Simulation summary

## tetragonal Zn2SSe (P-4m2)
Stillinger-Weber (force field) results
volume: 21.5 Å^3/atom

## monoclinic SnSi3O8 (C2)
DFT (PBE) results
volume: 16.4 Å^3/atom

## tetragonal CsRbOs4O12 (I-4m2), biaxial ε_∥ = -2%, (001) plane
DFT (PBEsol) results
remark: doubtful: the cells may differ in a second way, such as a distortion that only some of them made, so their differences needn't come from the stated change
maximum first-shell bond length around oxygen: 1.920 angstrom

## tetragonal RhNiAl2 (P4/mmm), uniaxially strained by +2.4% along [001], zero transverse strain
DFT (PBE) results
lowest q = 0 optical phonon frequency ν_opt (minus sign if imaginary): 135.3 cm-1

## MgZnO2 (P4/mmm), -2.4% uniaxial strain along [110], other dimensions held
GW (G0W0 from PBE) results
calculated band-gap energy: 3.06 eV
expt.: Mg0.5Zn0.5O (alloy): band gap 4.5 eV (film, metastable solid solution)

## delta3-MoN
optB86b-vdW results
DOS within ~0.4 eV of E_F: 0.386 states/eV per atom

## 24R-SiC
Tersoff (force field) results
volume: 10.4 Å^3/atom
expt.: volume 10.37 Å³/atom (24-layer polytype, diffraction)

## wurtzite InAs (P63mc), +1% biaxial strain in the (11-20) plane, other dimensions held
DFT (PBEsol) results
lowest q = 0 optical phonon frequency ν_opt (minus sign if imaginary): 38.47 cm-1